Simulation summary

r2SCAN predicts that Ba2AgInP2H2 in Pmna has an atomic volume of 22.1 Å³ per atom.
r²SCAN+U predicts that Ba2CuTeO6 in C2/m has an atomic volume of 14.2 Å³ per atom. Experimentally, Ba2CuTeO6 (I4/m) has a volume of 13.50 Å³/atom (diffraction).
r²SCAN+U gives Li4Ag3Fe2Cr3O16 in Cm an atomic volume of 11.1 Å³ per atom.
r2SCAN predicts that ScW2B6 in R-3m has an atomic volume of 9.0 Å³ per atom.
PBEsol gives TiTa2Nb2N6 in C2/m an atomic volume of 10.7 Å³ per atom.
r²SCAN+rVV10 predicts that In5AsP4 in I-4 has an atomic volume of 26.0 Å³ per atom.
r2SCAN gives Cu6Ge19O32 in P2/m an atomic volume of 10.2 Å³ per atom.
PBEsol predicts that cubic BaZrO3 in Pm-3m has an atomic volume of 14.6 Å³ per atom. In experiments on it, the volume is 14.73 Å³/atom (diffraction).
r2SCAN gives La2NiTe6 in Amm2 an atomic volume of 29.9 Å³ per atom.
r2SCAN gives Li3Ti4O8 in R-3m an atomic volume of 9.7 Å³ per atom.
r2SCAN predicts that Ba2C12HF in P-6m2 has an atomic volume of 11.4 Å³ per atom.
r2SCAN predicts that TmTa5B12 in Pmmm has an atomic volume of 9.4 Å³ per atom.
r2SCAN gives AgZn2BO4 in I-42m an atomic volume of 10.4 Å³ per atom.
r2SCAN gives BeSiN2 in R3m an atomic volume of 8.4 Å³ per atom. Measurements on BeSiN2 (Pna21) find a volume of 8.36 Å³/atom (diffraction).
r²SCAN+rVV10 gives Ba4As2Se in I-42d an atomic volume of 34.7 Å³ per atom.
HSE06 predicts that MnSeO4 in Cmcm has an atomic volume of 13.4 Å³ per atom. Measurements on MnSeO4 (Pnma) find a volume of 13.39 Å³/atom (diffraction).
HSE06+D3 predicts that (SF3)(BF4) in P21/m has an atomic volume of 13.5 Å³ per atom. In the lab, (SF3)(BF4) (Pnma) shows a volume of 13.77 Å³/atom (diffraction).
r²SCAN+rVV10 gives As2TeO8 in P21/c an atomic volume of 11.4 Å³ per atom.
r²SCAN+rVV10 predicts that CuIn5Se8 in P-42m has an atomic volume of 27.5 Å³ per atom.
r²SCAN+rVV10 predicts that LuSc2Se6 in P-3m1 has an atomic volume of 25.9 Å³ per atom.
r2SCAN predicts that Zr8B12SeS in P-6m2 has an atomic volume of 11.7 Å³ per atom.
r²SCAN+rVV10 gives LaCo4Sn3Sb9 in R3 an atomic volume of 22.1 Å³ per atom.
r²SCAN+U predicts that Ca2CuTaO6 in P21/c has an atomic volume of 11.4 Å³ per atom.
r²SCAN+rVV10 gives β-LiAsSe2 an atomic volume of 21.9 Å³ per atom. Measurements on it find a volume of 21.74 Å³/atom (100 K, diffraction).
r²SCAN+rVV10 gives CdBe4Te5 in P-4m2 an atomic volume of 24.6 Å³ per atom.
r2SCAN predicts that ScHfTa2Nb2O3N7 in Cm has an atomic volume of 13.1 Å³ per atom.
r²SCAN+rVV10 gives Cs2Ag2Cu2TaVTe8 in P1 an atomic volume of 33.0 Å³ per atom.
r2SCAN predicts that V2Mn3Fe4AlSi2 in P-3m1 has an atomic volume of 11.0 Å³ per atom.
r2SCAN gives Ni2IrSn4 in R-3m an atomic volume of 19.0 Å³ per atom.
r2SCAN predicts that ScNb2 in P-3m1 has an atomic volume of 19.5 Å³ per atom.
r2SCAN predicts that Au3TiTa3O11 in R-3c has an atomic volume of 12.1 Å³ per atom.
r2SCAN predicts that LiMg4GaSi in P4/mmm has an atomic volume of 19.3 Å³ per atom.